MnPtSe₄, 2D slab by PBE+U => largest on-site spin moment 3.609 μ_B
trirutile-type Li₂TiF₆, (001) surface, slab thickness = 4.5 Å by r2SCAN meta-GGA => surface energy 0.3 J/m2
Ag₃In₂Sn (space group P4/mmm) by WC => N(E) within ~0.4 eV of E_F 0.345 states/eV per atom
zinc-blende CdTe (space group F4̄3m), (110) surface, slab thickness = 4.7 Å by revPBE (remark: doubtful: it includes the strain energy of another functional's geometry) => surface energy 0.1 J/m2
Al (space group Fm-3m), (311) surface, 10.9 Å film by EAM (force field) => surface energy 1.0 J/m2 [measured: Al (Fm-3m): mean surface energy 1.1 J/m² (300 K, approximate)]
PdPtSi2 (space group Pmn21) by DFT (PBE) => N(E) within ~0.2 eV of E_F 0.273 states/eV per atom
MoCo₂B₄ (space group Immm) by DFT (PBEsol) => volume 8 Å^3/atom [measured: volume 8.34 Å³/atom (diffraction)]
In2Ga2SSe3 (space group P3m1), neutral Se-on-S antisite, 32-atom cell, from the pure elements by r2SCAN+D3(BJ) (remark: doubtful: it includes the strain energy of another functional's geometry) => formation energy 0.1 eV
CGeSi₆ (space group P3m1) by LAK => N(E) within ~0.4 eV of E_F 0.065 states/eV per atom
MgAg (space group R-3m) by BLYP (remark: doubtful) => mean Fermi speed 11.24 10⁵ m/s
InGaO₃ (space group R3̄), (0001) surface, slab thickness = 18.8 Å by PBE+D3 (remark: doubtful: it includes the strain energy of another functional's geometry) => surface energy 1.5 J/m2
ordered Hf₀.₅Ti₀.₅O₂ (space group Pc) by DFT (PBEsol) => a-axis length 4.840 Å, lattice parameter b 5.268 Å, length of lattice vector c 4.976 Å